DFT results

| Crystal | Space group | System | Functional | Remark | Calculated band gap [eV] | measured |
|---|---|---|---|---|---|---|
| B0.625Ga0.375N | P63/mmc | random alloy | HSE06 hybrid DFT | The cell didn't keep the structure that is given, since its atoms moved up to 1.1 Å from their sites, so its values are those of a distorted form | 4.16 | - |
| ScTa₀.₉Nb₀.₁O₄ | P2/c, No. 13 | statistically disordered mixed crystal | HSE06 hybrid DFT | - | 5.53 | - |
| Ti₀.₃₈₁Ge₀.₆₁₉O₂ | P4₂/mnm, No. 136 | statistically disordered mixed crystal | HSE06 hybrid DFT | - | 3.49 | - |
| Zn₀.₁₄₃Mg₀.₈₅₇V₂O₆ | C2/m, No. 12 | statistically disordered mixed crystal | HSE06 hybrid DFT | - | 4.10 | - |
| thortveitite-type calcium pyroarsenate | - | - | r2SCAN meta-GGA | - | 4.47 | - |
| In₅.₂₅Ga₁.₇₅Te₁₀ | R32, No. 155 | statistically disordered mixed crystal | HSE06 hybrid DFT | - | 1.78 | - |
| Cu₀.₆₃₃Ag₀.₃₆₇GaO₂ | R3̄m, No. 166 | statistically disordered mixed crystal | HSE06 hybrid DFT | - | 2.21 | - |
| Sc₀.₁₂₅Al₁.₈₇₅O₃ | R3̄c, No. 167 | statistically disordered mixed crystal | HSE06 hybrid DFT | - | 7.56 | - |
| Cu₃AsS₀.₄₁₇Se₃.₅₈₃ | I4̄2m, No. 121 | statistically disordered mixed crystal | HSE06 hybrid DFT | - | 0.00 | - |
| zirconium silicon sulfide | P4/nmm, No. 129 | - | r2SCAN meta-GGA | - | 0.00 | band gap 0 eV (tetragonal layered, metallic, no gap) |
| Cd0.257Zn0.743Te | F-43m | random alloy | HSE06 hybrid DFT | - | 2.07 | - |
| Sc₀.₁Ga₀.₉TaO₄ | P2/c, No. 13 | statistically disordered mixed crystal | HSE06 hybrid DFT | - | 5.19 | - |
| Ag₂Zn₀.₅Fe₀.₅SiS₄ | Pc, No. 7 | statistically disordered mixed crystal | HSE06 hybrid DFT | - | 2.90 | - |
| C22H24O16Sm2 | P-1 | - | r²SCAN+rVV10 | 4f levels left out | 3.74 | - |
| Sn₀.₃₇₅Mg₂.₆₂₅N₂ | Ia3̄, No. 206 | statistically disordered mixed crystal | HSE06 hybrid DFT | - | 0.93 | - |
| IrSrBa₂ | Cmmm, No. 65 | - | r²SCAN+rVV10 | - | 0.00 | - |